Simulation summary

Compound & Space group & System & Functional & Remark & Result & experiment \\
\hline
TiO2-II & Pbcn & (010) surface, 11.2 Å film & SCAN & doubtful: it includes the strain energy of another functional's geometry & E$_{surf}$ 1.19 J/m^2 & TiO2 (rutile, P42/mnm): mean surface energy = 2.2 J/m² (anhydrous surface) \\
tetragonal ordered In$_{0.75}$Ga$_{0.25}$Te & #121 & - & DFT-PBEsol & - & volume 29.6 Å3/atom & - \\
monoclinic cadmium hafnate & #12 & - & HSE06@PBE & - & theoretical direct band gap 4.266 eV & - \\
rhombohedral GaInS$_3$ & #148 & - & DFT-PBEsol & - & bulk modulus K 86 GPa & - \\
α-plumbous oxide & - & - & DFT (LDA) & - & theoretical band-gap energy 1.23 eV & band gap = 1.8 eV (tetragonal alpha-PbO (litharge), single crystal, reflectivity) \\
tetragonal niobium(III) nitride & #109 & (110) face, 4.1 Å thin film & TPSS & doubtful: it includes the strain energy of another functional's geometry & E$_{surf}$ 2.85 J/m^2 & - \\
orthorhombic CoPtGeSi & #31 & (100) face, 5.2 Å thin film & DFT-PBEsol & - & average nearest-neighbour interatomic distance 2.303 angstrom; film thickness (nucleus to nucleus) 3.539 angstrom; shortest nearest-neighbor distance 2.230 angstrom & - \\
orthorhombic Ba$_3$HfTi$_2$O$_9$ & #35 & P$_{\mathrm{O}}$ center (next to 2 Hf), site fraction 1/18 & BLYP & - & total spin magnetic moment of the cell 1 μ_B; maximum spin magnetic moment on a single atom 0.558 μ_B & - \\
hexagonal LuPtIn & #189 & - & PET-OMAD-S (machine-learned potential) & - & volume 20.3 Å3/atom & - \\
elemental phosphorus & - & Ge$_{\mathrm{P}}$ center in a sheet, site fraction 1/32 & DFT-PBEsol & - & theoretical maximum gap around the Fermi energy 0.895 eV; theoretical HOMO-LUMO energy gap ΔE$_{HL}$ 0.429 eV & - \\
triclinic Zn$_4$Si$_3$GeN$_8$ & #1 & V$_{\mathrm{N}}^{0}$ center (site 2 of 8), 32-atom supercell & r2SCAN0 & - & theoretical HOMO-LUMO energy gap ΔE$_{HL}$ 2.198 eV; total spin magnetic moment of the cell 1 μ_B; maximum spin magnetic moment on a single atom 0.167 μ_B & - \\
triclinic Hf$_2$Sn$_2$TeS$_3$Se$_4$ & #1 & - & DFT-PBEsol & doubtful: it includes the strain energy of another functional's geometry & ΔH$_{mix}$ relative to HfSnS$_2$Se$_2$ (C2) and HfSnTe$_2$Se$_2$ (C2) 2.326 meV per atom & - \\
metallic rhodium & - & (111) thin film, thickness ≈ 11 Å, Co substituted for the outermost Rh & DFT-PBEsol & doubtful & near-Fermi-level density of states (DOS, window half-width ≈ 0.2 eV) 1.341 states/eV per atom & - \\
monoclinic Sr$_2$HfZrO$_6$ & #12 & O$_{\mathrm{i}}^{0}$ center, 30-atom cell, μ$_i$ = μ$_i$(pure element) & DFT-PBEsol & - & formation energy 0.68 eV & - \\
ordered Ga$_{0.5}$Al$_{0.5}$As & - & (11-20) thin film, ~10 Å slab cut parallel to the {110} planes of the cubic parent structure & PBE0@PBE & - & theoretical direct band gap 2.358 eV & - \\
β-GaAlO$_3$ & - & (100) face, 5.9 Å thin film & PBE+D3(BJ) & - & theoretical direct band gap 2.991 eV & GaAlO3 (alloy, R-3c): band gap = 6.45 eV (film, XPS energy-loss onset) \\